First-principles data

[MACE-MPA-0 (machine-learned potential)] Y3Ir2NiAl3 (#189): elastic stiffness c44 = 59.13 GPa, ν_VRH = 0.315, polycrystalline longitudinal sound velocity = 4.345 km/s, S-wave velocity of the polycrystalline material = 2.260 km/s, Debye temperature (elastic) = 282.6 K
[BEEF-vdW] CuIn6Sb2 (#189), (10-10) surface plane, thickness t = 20.4 Å: work function Φ = 4.27 eV
[Stillinger-Weber (force field)] HgZn4S4Se (#44) (remark: without LO-TO splitting): maximum zone-center phonon frequency (no LO-TO splitting) = 456 cm-1
[GGA-PBEsol] Ta3Nb4Fe (#123), neutral vacant iron site (Va_Fe), 32 atoms per supercell, pure elements as reference: formation energy E_f = 2.08 eV
[HSE] Ca5As4P4 (#12), (010) surface plane, thickness t = 12.1 Å: mean nearest-neighbour distance = 2.497 Å, z_max − z_min of the slab's atomic positions = 10.12 Å, minimum interatomic distance = 2.180 Å
[MACE-MPA-0 (machine-learned potential)] CaO (#194): V/N = 16.8 Å^3/atom [expt.: CaO (Fm-3m): volume = 13.92 Å³/atom (300 K, diffraction)]
[sX-LDA] SiBiTe3, sheet: EA = 4.21 eV
[HSE] NiMn (P2/m): calculated E_gap = 0.00 eV [expt.: NiMn (L1_0, P4/mmm): band gap = 0 eV (a metal, no gap)]
[GGA-PBEsol] Bi3TeSe3 (#11), lead incorporated on the bismuth sublattice (Pb_Bi) (next to 4 Se and 2 Te), 1 out of 12: energy of substitution = -0.46 eV
[SevenNet-0 (machine-learned potential)] ordered Ta0.5Nb1.5O5 (#1), neutral vacant oxygen site (Va_O) (site 9 of 10), 28 atoms per supercell, pure elements as reference: formation energy E_f = 5.21 eV
[MEAM (force field)] Co4Ni3 (#176): incompressibility = 205 GPa
[MACE-MPA-0 (machine-learned potential)] Ni3Ag3Sn2 (#166), (11-20) surface plane, thickness t = 6.5 Å: surface energy = 0.88 J m⁻²